La3YO6 (space group R-3), -2% biaxial strain in the (0001) plane / MACE-MPA-0 (machine-learned potential) / volume 17.5 Å³/atom
GeSiP₂ (space group P3m1, #156) / rVV10 / mean electron effective mass 0.36 m_e
In₂TeSe, ultrathin sheet / r2SCAN / mean in-plane Young's modulus of the sheet 48.41 N/m
PrBi₂O₄I (space group P4/mmm, #123) / PBEsol / volume 18.5 Å³/atom; vs measured: volume 18.94 Å³/atom (diffraction)
MgHgZn2 (space group Fm-3m) / PBE / density of states within about 0.2 eV of the Fermi level 0.324 states/eV per atom / mean Fermi velocity 13.36 10⁵ m/s
Sc₂GaAlO₆ (space group P-6m2, #187), +1.2% uniaxial strain along [11-20] / optB88-vdW / theoretical smallest direct gap 3.439 eV
Y₃GaAlN₅ (space group Cm, #8) / PBEsol / hole mass (harmonic mean over directions) 0.501 m_e
InAlO3 (space group R3) / PBEsol / formation energy -2.28 eV/atom
Ga₂InB₃N₆ (space group P3m1, #156) / PET-OMat-S (machine-learned potential) / bulk modulus 211 GPa
MoO₂ (space group Fd-3m, #227) / r2SCAN / density 6.151 g/cm³ / mean distance to the nearest neighbour 2.042 Å / lattice constant a 8.206 Å / mean distance from the Mo site to its 6 nearest neighbours 2.042 Å; vs measured: MoO2 (monoclinic, P21/c): density 6.44 g/cm³
cubic BaTiO3 (space group Pm-3m) / PBEsol / theoretical band gap 1.77 eV; vs measured: band gap 3.41 eV (thermal gap from high-temperature equilibrium conductivity (above 600 C), conductivity minimum vs PO2)
Tl₃AsSe₃ (space group R3m, #160), +1% biaxial strain in the (10-10) plane / PBE / lowest optical phonon at the zone centre (negative if imaginary) 17.20 cm⁻¹